Simulation summary

At the r2SCAN+rVV10 level, In2V2Te5 [Cmcm] shows a volume of 27.2 Å³/atom.

According to r2SCAN+rVV10, Mg2Ga2PN5 [Cmc2_1] has a volume of 11.1 Å³/atom.

According to r2SCAN+rVV10, In5As4P [P-4m2] has a volume of 27.6 Å³/atom.

Measurements on MnAs (Pnma) find a volume of 16.73 Å³/atom (diffraction). According to r2SCAN meta-GGA, MnAs [P4/nmm] has a volume of 21.8 Å³/atom.

At the r2SCAN meta-GGA level, Ti4Mo2Mn7 [R-3m] (no spin) shows a volume of 13.0 Å³/atom.

According to r2SCAN+rVV10, ZrW2N4 [C2/m] has a volume of 11.7 Å³/atom.

According to r2SCAN+rVV10, Zn2ZrS4 [P3m1] has a volume of 20.8 Å³/atom.

According to r2SCAN meta-GGA, Cr3Ni3Pd [Cm] has a volume of 12.4 Å³/atom.

At the r2SCAN meta-GGA level, V9InSn2 [P42/mmc] shows a volume of 15.9 Å³/atom.

At the r2SCAN+U level, LaTbO3 [Pnma] (no spin) shows a volume of 15.5 Å³/atom.

In experiments on CoSe2 (Pa-3), the volume is 16.76 Å³/atom (diffraction). At the r2SCAN+rVV10 level, CoSe2 [R-3m] shows a volume of 19.1 Å³/atom.

At the r2SCAN meta-GGA level, MoGa2Si [C2] shows a volume of 15.8 Å³/atom.

According to r2SCAN meta-GGA, Zr2SiN4 [Pnma] has a volume of 12.2 Å³/atom.

According to r2SCAN meta-GGA, Al4O5 [P2_1/c] (no spin) has a volume of 9.8 Å³/atom.

According to r2SCAN meta-GGA, AuGe2BO6 [C2] has a volume of 12.9 Å³/atom.

When PtS (P42/mmc) is measured, the volume is 18.36 Å³/atom (diffraction). At the HSE06 hybrid DFT level, PtS [I4/mmm] shows a volume of 22.3 Å³/atom.

According to r2SCAN+rVV10, ZnPdGa2Te5 [P3m1] has a volume of 28.8 Å³/atom.

At the r2SCAN+rVV10 level, Si3O4N2H2 [I-42m] shows a volume of 14.6 Å³/atom.

According to r2SCAN meta-GGA, LuIrB4 [Pbam] has a volume of 9.9 Å³/atom.

At the r2SCAN meta-GGA level, Li3In2Se4F [Cmc2_1] shows a volume of 23.0 Å³/atom.

According to r2SCAN+U, Cu8Cr4Ge3O16 [P2/m] has a volume of 11.0 Å³/atom.

According to r2SCAN meta-GGA, Li2RhO3 [C2/m] has a volume of 8.8 Å³/atom.

According to r2SCAN meta-GGA, LaFeGa5Ge [P4mm] has a volume of 18.7 Å³/atom.

At the r2SCAN+rVV10 level, TiSb2O7 [P2_1/c] (no spin) shows a volume of 11.1 Å³/atom.

At the r2SCAN meta-GGA level, K3FeMo2O9 [Cmcm] shows a volume of 17.8 Å³/atom.

According to r2SCAN meta-GGA, K2CaZr(C2O4)4·8H2O [I-4] has a volume of 10.9 Å³/atom.

At the r2SCAN+rVV10 level, Y2TiO5(O2) [P-1] shows a volume of 13.7 Å³/atom.

According to r2SCAN meta-GGA, ZnAl3O5 [P-1] has a volume of 9.0 Å³/atom.

Experimentally, Sr2Si (Pnma) has a volume of 33.35 Å³/atom (diffraction). According to r2SCAN meta-GGA, cubic Sr2Si [Fm-3m] has a volume of 37.0 Å³/atom.

At the r2SCAN meta-GGA level, ZrNb2Fe4Co [R3m] shows a volume of 14.4 Å³/atom.

At the r2SCAN meta-GGA level, Cd3Be2O5 [P4_2/mnm] shows a volume of 11.1 Å³/atom.

According to DFT (PBEsol), MoFe3Al6Si2 [P4/nmm] has a volume of 12.8 Å³/atom.